Simulation summary

Crystal & Space group & expt. & Theory & Bulk modulus [GPa] \\
\hline
Hf3Ta2Ge3C & P6_3/mcm & - & r2SCAN & 185 \\
Rb2ThSi3O9 & P6_3/m & - & r2SCAN & 55 \\
Ba3GaN3 & P6_3/m & - & r2SCAN & 45 \\
rock-salt SrO & Fm-3m & bulk modulus 91 GPa (powder, high-pressure X-ray diffraction) & r2SCAN & 94 \\
PrRhIn2 & Cmcm & - & r2SCAN & 87 \\
Pr2ZnBi4 & P-4m2 & - & r2SCAN & 56 \\
Ni5Zn & Cmmm & - & r2SCAN & 198 \\
HfZrO & P-31m & - & r2SCAN & 177 \\
SrGa2As2 & P2/m & - & r²SCAN+rVV10 & 59 \\
Ca2PbSi3O9 & P-1 & - & r²SCAN+rVV10 & 78 \\
MgNb3Ru4 & I4/mmm & - & r2SCAN & 228 \\
HgCdSeS & Cc & - & r²SCAN+rVV10 & 58 \\
Y2Cu2Sn & P4/mbm & - & r2SCAN & 80 \\
monoclinic K2SnCl6 & - & K2SnCl6 (Fm-3m): bulk modulus 14.3 GPa & r2SCAN & 11 \\
AlB2 & P6/mmm & bulk modulus 170 GPa & r²SCAN+rVV10 & 195 \\
K2ReF8 & Pnma & - & r²SCAN+rVV10 & 33 \\